formula; symmetry; system; functional; result; lab value
AgCuHgGeS4; I-4; -3% uniaxial strain along [100]; r2SCAN; theoretical min. direct gap 0.259 eV; -
CdMoO6Te; No. 18; -; r2SCAN; theoretical min. direct gap 3.551 eV; CdMoO6Te (tetragonal, P-421m): band gap = 3.59 eV
HgBr2 (mercuric bromide); No. 36; at 1.5 GPa; GW (G₀W₀@PBE); theoretical min. direct gap 3.230 eV; HgBr2 (Cmc21) at ambient pressure: band gap = 3.3 eV
rhombohedral Sb2Te3; R-3m; +3.6% shear strain between [11-20] and [1-100]; HSE06+D3; "theoretical min. direct gap 0.248 eV; E_strain 3.868 meV per atom; shear stress component 1.072 GPa"; -
CsF6LiZr; No. 149; -; WC; theoretical min. direct gap 7.071 eV; -
Mg2ZnS2Te; P3m1; on the lattice of Mg2SnS2Te; r2SCAN; theoretical min. direct gap 1.139 eV; -
HfO3; Cmcm; +1% biaxial strain in the (010) plane, other dimensions held; r2SCAN+D3(BJ); theoretical min. direct gap 3.871 eV; -
WOBr4 (tungsten oxytetrabromide); No. 79; -; GLLB-SC; theoretical min. direct gap 1.871 eV; -
LaOScSe2; No. 129; -; revPBE0; "theoretical min. direct gap 1.569 eV; median optical transition energy 6.612 eV"; -
B2ClBr5; Pm; at 1 GPa; LDA; theoretical min. direct gap 3.822 eV; -
AlAs2In2P; No. 6; -; CAM-B3LYP; "theoretical min. direct gap 3.661 eV; median optical transition energy 7.256 eV"; -
AlPo2Tl; No. 140; +1.5% biaxial strain in the (001) plane; rSCAN; theoretical min. direct gap 0.550 eV; -
CuN3 (copper(I) azide); No. 141; at 2 GPa; optB88-vdW; theoretical min. direct gap 0.900 eV; CuN3 (I41/a) at ambient pressure: band gap = 4.17 eV
C5H8F4N2O; No. 15; at 0.5 GPa; optB88-vdW; theoretical min. direct gap 4.345 eV; -
Rb2SnTe4Zn; No. 121; -; LDA; theoretical min. direct gap 1.011 eV; -
MgHg2Zn3Te6; P3m1; -; HSE12s; theoretical min. direct gap 1.219 eV; -
C2H6Br5SeTa; No. 36; -; DD-r2SCANH; theoretical min. direct gap 4.007 eV; -
Ti2Si5C7; R3m; -; PBEsol; theoretical min. direct gap 1.149 eV; -
C5H6N2O5; No. 2; +2.4% biaxial strain in the (001) plane, other dimensions held; r2SCAN+D3(BJ); theoretical min. direct gap 2.953 eV; -
C10H9BrN2O; P-1; -; MS-B86bl; theoretical min. direct gap 3.335 eV; -
In2Ga2AlSb5; C2221; +0.5% biaxial strain in the (001) plane; SCAN0; theoretical min. direct gap 1.153 eV; -
SnSc4Te7; P-3m1; -; r2SCAN+rVV10; theoretical min. direct gap 0.840 eV; -
AlGa4InP6; No. 25; +3% uniaxial strain along [001], other dimensions held; HSE06; "theoretical min. direct gap 2.258 eV; harmonic average of the effective mass of holes over crystal directions 0.248 mₑ; E_strain 7.650 meV per atom; uniaxial tensile stress (negative in compression) 3.907 GPa"; -
LaYO3 (lanthanum yttrium oxide); No. 74; -; HSE06; "theoretical min. direct gap 5.272 eV; harmonic average of the effective mass of holes over crystal directions 1.126 mₑ"; -